DFT results

Crystal, Space group, System, Method, Remark, Volume [Å³ per atom], experiment
CuAu-ordered GaAlN₂, -, uniaxially strained by -3% along [001], DFT-PBE, -, 11.1, -
orthorhombic TaNbP₂, Imm2, biaxially strained by +2.4% in the (010) plane, DFT-r2SCAN, -, 16.3, -
InGa3Al2P6, P3m1, -, DFT-PBEsol, -, 21.0, -
monoclinic NiZn₂O₃, Cm, -, DFT-PBEsol, not the ground state, 11.6, -
B1 NbC, -, -, WC, -, 11.1, volume = 11.16 Å³/atom (diffraction)
epsilon-Cu₃Sn, Pmmn, biaxially strained by +2.4% in the (001) plane, SevenNet-l3i5 (machine-learned potential), -, 14.6, unstrained Cu3Sn (Pmmn): volume = 14.05 Å³/atom (diffraction)
tetragonal Ba₂Sb, I4/mmm, -, PET-MAD-S 1.6 (machine-learned potential), -, 42.8, -
monoclinic Cd₆SSe₂Te₃, C2, -, DFT-PBE, -, 26.3, -
orthorhombic HfZr₂NbO₈, Pmm2, biaxially strained by -1% in the (001) plane, MACE-MPA-0 (machine-learned potential), -, 11.2, -
orthorhombic ZrTiS₄, P2₁2₁2, -, PET-OMat-S (machine-learned potential), -, 21.1, -
rhombohedral TlGaSeTe, R3m, -, PET-OMat-S+D3(BJ) (machine-learned potential), -, 29.6, -
La3AgGeS7, P63, -, DFT-r2SCAN, -, 23.3, -